RbNaLi2O2 (Pmn21), (100) surface, 3.4 Å film
functional: SCAN
electron affinity: 1.07 eV

Ge1 O4 Sn1 (P2_1/c), (010) surface plane, 7.5 Å slab
functional: PBE
electron affinity: 6.45 eV

In4TeSeS2 (Cm), sheet, 3 layers
functional: PBE+D3(BJ)
remark: doubtful
electron affinity: 4.36 eV

cubic ZnS, (110) surface plane, 9.5 Å slab
functional: WC
electron affinity: 3.72 eV
lab value: electron affinity = 3.8 eV ((110) face, photoemission ionisation energy minus band gap)

InGa4P3As2 (Cm), (010) surface, 7.9 Å film
functional: LDA
electron affinity: 4.30 eV

SiC (P-6m2), (11-20) surface, 7.7 Å film
functional: vdW-DF
electron affinity: 4.31 eV
lab value: SiC (6H, P63mc): electron affinity = 3.45 eV

As2 Ga1 In2 Sb1 (Imm2), (010) surface plane, 12.9 Å slab
functional: LDA
electron affinity: 4.21 eV

Ga6 S2 Se3 Te1, atomically thin sheet
functional: r2SCAN
remark: doubtful
electron affinity: 3.38 eV

S5 Se3 Sn4 (P3m1), atomically thin sheet, 2 ML
functional: r²SCAN+rVV10
remark: doubtful
electron affinity: 5.19 eV

α-CuInSe2, (110) surface plane, 6.1 Å slab
functional: MS2
electron affinity: 4.50 eV
lab value: CuInSe2 (I-42d): electron affinity = 4.58 eV

Y2Se3, sheet
functional: vdW-DF-C09
electron affinity: 4.57 eV

Cd3 Mg1 O6 Zn2 (P31m), (10-10) surface plane, 5.1 Å slab
functional: r²SCAN+D4
electron affinity: 4.27 eV

Br1 K1 O3 (R3m), (11-20) surface plane, 6.0 Å slab
functional: SCAN
electron affinity: 2.05 eV

C2 Pt1 Rb2 (P-3m1), (11-20) surface plane, 5.5 Å slab
functional: PBEsol
electron affinity: 0.58 eV

As1 In3 P1 Sb1 (Imm2), (100) surface plane, 11.1 Å slab
functional: RPBE
electron affinity: 4.08 eV

MgSnGe2O4, sheet
functional: SCAN
remark: doubtful
electron affinity: 2.67 eV